Calculated properties

TaPdCu4 [F-43m], Ag substituting for Pd, 1 in 4
functional: HSE06
substitution energy E_sub: 1.36 eV

YNbO4 [P2/c]
functional: HSE06
calculated band gap: 5.05 eV
observed: YNbO4 (C2/c): band gap = 4.1 eV (powder, absorption edge and luminescence excitation)

La2Ni3ZnSi4 [C222], Co substituting for Ni (5-fold site), 1 in 9
functional: PBEsol
substitution energy E_sub: 0.27 eV

LaCuO3 [R-3c], Gd substituting for La, 1 in 8
functional: PBEsol+DMFT
maximum long-time d-shell magnetic moment in the paramagnetic phase: 0.110 Bohr magnetons
maximum short-time (τ = 0) d-shell moment: 0.942 Bohr magnetons

CaNiAsN [P4/nmm]
functional: optB86b-vdW
density of states N(E) averaged over approximately EF ± 0.4 eV: 0.378 states/eV per atom

Mg2Y [I41/amd], Ta(Y) defect, 1 of 8 replaced
functional: r2SCAN
density of states N(E) averaged over approximately EF ± 0.4 eV: 0.850 states/eV per atom

Ta4WMo5 [P4/mmm]
functional: r2SCAN
density of states N(E) averaged over approximately EF ± 0.2 eV: 0.527 states/eV per atom

Ca3Mg2Al [Cmmm]
functional: HISS
density of states N(E) averaged over approximately EF ± 0.4 eV: 0.579 states/eV per atom